First-principles data

bismuth niobate (BiNbO₄) (C2)
functional: rev-vdW-DF2
calculated direct gap E_g,dir: 3.287 eV
lab value: BiNbO4 (P-1): optical gap 3.36 eV (at an unstated temperature, by diffuse reflectance, on a polycrystal)